First-principles data

When TaNbC2 (space group P-6) (-1.2% biaxial strain in the (0001) plane) is calculated with PBEsol, the lattice parameter along the a axis is 5.183 angstrom, the unit-cell parameter c is 6.062 angstrom, the mass per unit volume is 10.52 g cm⁻³, the average nearest-neighbor distance ⟨dNN⟩ is 2.152 angstrom, the shortest C–X distance (X in the first shell) is 2.139 angstrom and the distance from carbon to the furthest atom in its first coordination sphere is 2.188 angstrom. When hexagonal MnBi (space group P6₃/mmc) (non-spin-polarized) is calculated with PBE, the lattice parameter along the a axis is 4.359 angstrom, the unit-cell parameter c is 4.772 angstrom, the mass per unit volume is 11.16 g cm⁻³ and the average nearest-neighbor distance ⟨dNN⟩ is 2.586 angstrom. Measurements on MnBi (NiAs type, P63/mmc) find a = 4.29, c = 6.126 Å (298 K, neutron diffraction) and a density of 9040 kg/m³. We ran PBE on In3P2As (space group Imm2) and found that its lattice parameter along the a axis is 4.269 angstrom, its b-axis lattice constant is 12.80 angstrom, its unit-cell parameter c is 6.029 angstrom, its mass per unit volume is 4.852 g cm⁻³, its average nearest-neighbor distance ⟨dNN⟩ is 2.595 angstrom and its shortest P–X distance (X in the first shell) is 2.582 angstrom. We ran r2SCAN on triclinic ordered Si₁.₅Sn₀.₂₅Ge₀.₂₅C (space group P1) (-0.5% biaxial strain parallel to (001)) and found that its lattice parameter along the a axis is 3.178 angstrom, its b-axis lattice constant is 5.631 angstrom, its unit-cell parameter c is 9.259 angstrom, its mass per unit volume is 4.149 g cm⁻³, its average nearest-neighbor distance ⟨dNN⟩ is 2.000 angstrom and its shortest Sn–X distance (X in the first shell) is 2.472 angstrom. We ran PBE+U on triclinic Na₄V₃MnO₈ (space group P1̄) and found that its lattice parameter along the a axis is 6.041 angstrom, its b-axis lattice constant is 6.195 angstrom and its unit-cell parameter c is 6.452 angstrom. When orthorhombic Ba₂Sn₃ (space group Immm) (+1.6% biaxial strain parallel to (010)) is calculated with PBEsol, the lattice parameter along the a axis is 5.114 angstrom, the b-axis lattice constant is 6.455 angstrom, the unit-cell parameter c is 10.67 angstrom, the mass per unit volume is 5.946 g cm⁻³, the average nearest-neighbor distance ⟨dNN⟩ is 3.267 angstrom and the shortest Ba–X distance (X in the first shell) is 3.617 angstrom. We ran r2SCAN on ZrAl3-type Pd₃Tl (space group I4/mmm) and found that its lattice parameter along the a axis is 4.141 angstrom, its unit-cell parameter c is 15.43 angstrom, its mass per unit volume is 13.15 g cm⁻³ and its average nearest-neighbor distance ⟨dNN⟩ is 2.826 angstrom. In the lab, it shows a = 4.107, c = 15.303 Å (X-ray and neutron powder diffraction). We ran PBE+U on tetragonal Tl₂Mn₂O₃ (space group P4₃2₁2) and found that its lattice parameter along the a axis is 6.617 angstrom and its unit-cell parameter c is 11.18 angstrom. When ScAlN2 (space group R-3m) (-1% biaxial strain in the (0001) plane) is calculated with LDA, the lattice parameter along the a axis is 2.972 angstrom, the unit-cell parameter c is 29.46 angstrom, the mass per unit volume is 4.420 g cm⁻³, the average nearest-neighbor distance ⟨dNN⟩ is 2.093 angstrom, the shortest N–X distance (X in the first shell) is 2.047 angstrom and the distance from nitrogen to the furthest atom in its first coordination sphere is 2.165 angstrom. We ran PBEsol on tetragonal La₂ScAlO₆ (space group P4/mmm) (at a pressure of 4.5 GPa) and found that its lattice parameter along the a axis is 3.897 angstrom, its unit-cell parameter c is 7.670 angstrom, its mass per unit volume is 6.355 g cm⁻³, its average nearest-neighbor distance ⟨dNN⟩ is 2.054 angstrom, its shortest La–X distance (X in the first shell) is 2.693 angstrom and its distance from lanthanum to the furthest atom in its first coordination sphere is 2.775 angstrom. When tetragonal NaCuSe (space group P4/nmm) (-2.4% strain applied along the [110] axis) is calculated with PBEsol, the lattice parameter along the a axis is 3.996 angstrom, the unit-cell parameter c is 6.838 angstrom, the mass per unit volume is 5.036 g cm⁻³, the average nearest-neighbor distance ⟨dNN⟩ is 2.634 angstrom, the shortest Se–X distance (X in the first shell) is 2.506 angstrom and the distance from selenium to the furthest atom in its first coordination sphere is 2.506 angstrom. Measurements on unstrained NaCuSe (P4/nmm) find a = 4.1, c = 6.82 Å (diffraction). When orthorhombic TiWSi₄ (space group Amm2) (-2.4% biaxial strain parallel to (001)) is calculated with r2SCAN, the lattice parameter along the a axis is 3.757 angstrom, the b-axis lattice constant is 3.291 angstrom, the unit-cell parameter c is 13.30 angstrom, the mass per unit volume is 6.951 g cm⁻³, the average nearest-neighbor distance ⟨dNN⟩ is 2.506 angstrom and the shortest W–X distance (X in the first shell) is 2.576 angstrom. We ran PBE on CuPt-ordered InAs₀.₅Sb₀.₅ and found that its lattice parameter along the a axis is 4.537 angstrom, its unit-cell parameter c is 22.23 angstrom, its mass per unit volume is 5.359 g cm⁻³, its average nearest-neighbor distance ⟨dNN⟩ is 2.730 angstrom, its shortest Sb–X distance (X in the first shell) is 2.820 angstrom and its distance from antimony to the furthest atom in its first coordination sphere is 2.872 angstrom. When FeAg7As4 (space group C2/c) is calculated with PBE, the lattice parameter along the a axis is 13.90 angstrom, the b-axis lattice constant is 6.222 angstrom, the unit-cell parameter c is 12.45 angstrom and the β angle of the conventional unit cell is 116.6 °. We ran PBE+U on K2MnFeF6 (space group P21/m) and found that its lattice parameter along the a axis is 5.933 angstrom, its b-axis lattice constant is 8.486 angstrom, its unit-cell parameter c is 5.960 angstrom and its β angle of the conventional unit cell is 91.00 °. When orthorhombic Sr₂SnS₄ (space group Ama2) is calculated with PBE, the lattice parameter along the a axis is 10.11 angstrom, the b-axis lattice constant is 10.51 angstrom, the unit-cell parameter c is 7.312 angstrom, the mass per unit volume is 3.611 g cm⁻³ and the average nearest-neighbor distance ⟨dNN⟩ is 2.568 angstrom. When it is measured, a = 9.977, b = 10.311, c = 7.243 Å (powder X-ray diffraction, on the paper's own axes). When Sr2SnS4 (orthorhombic) is measured, the density is 3.76 g/cm³ (X-ray density).